{"compound": "wurtzite GaN", "experiment": "bulk modulus = 207 GPa (wurtzite, single crystal, X-ray diffraction)", "method": "optB88-vdW", "K0 [GPa]": 174}
{"compound": "L12 AuCu3", "space_group": "Pm-3m, no. 221", "experiment": "bulk modulus = 152 GPa", "method": "vdW-DF3-opt2", "K0 [GPa]": 151}
{"compound": "monoclinic NaNiO2", "experiment": "bulk modulus = 119.6 GPa (monoclinic Jahn-Teller distorted layered, 290 K, high-pressure neutron powder diffraction)", "method": "PBEsol, Reuss's bound, as under hydrostatic pressure", "K0 [GPa]": 118}
{"compound": "C2MgNa2O6", "space_group": "R-3, no. 148", "experiment": "bulk modulus = 68.6 GPa (single crystal, synchrotron single-crystal XRD in a diamond-anvil cell)", "method": "r2SCAN, Reuss's bound at 300 K", "K0 [GPa]": 64}
{"compound": "Cu6Sn5", "space_group": "C2/c, no. 15", "experiment": "bulk modulus = 84.4 GPa (ultrasonic pulse-echo)", "method": "PBE+D3", "K0 [GPa]": 94}
{"compound": "chalcopyrite As2SnZn", "method": "r2SCAN+D3", "K0 [GPa]": 65}
{"compound": "BaMn2P2", "space_group": "I4/mmm", "method": "SCAN", "K0 [GPa]": 56}
{"compound": "KI", "space_group": "Fm-3m", "experiment": "bulk modulus = 11.7 GPa (NaCl structure, 298 K, adiabatic)", "method": "HSEsol", "K0 [GPa]": 12}
{"compound": "skutterudite P12PrRu4", "experiment": "bulk modulus = 207 GPa (filled skutterudite)", "method": "r2SCAN0", "K0 [GPa]": 192}
{"compound": "zircon O4TbV", "experiment": "bulk modulus = 122 GPa (zircon, powder, 300 K, high-pressure synchrotron XRD)", "method": "PBE+U", "K0 [GPa]": 127}
{"compound": "LaNiO2", "space_group": "P4/mmm, no. 123", "method": "GGA-PBE", "K0 [GPa]": 147}
{"compound": "O4PTb", "space_group": "I41/amd, no. 141", "method": "r2SCAN+D4", "K0 [GPa]": 158}
{"compound": "omega-B2W", "experiment": "bulk modulus = 349 GPa (powder, ultrasonic)", "method": "GGA-PBE", "K0 [GPa]": 322}
{"compound": "Ca2CuO3", "space_group": "Immm, no. 71", "method": "r2SCAN, Reuss's bound at 300 K", "K0 [GPa]": 114}
{"compound": "Cu3SbSe4", "space_group": "I-42m", "method": "optB86b-vdW", "K0 [GPa]": 63}
{"compound": "CaMgO4Si olivine", "experiment": "bulk modulus = 113 GPa (monticellite, single crystal, pressure derivative assumed 4, static compression XRD)", "method": "LAK", "K0 [GPa]": 113}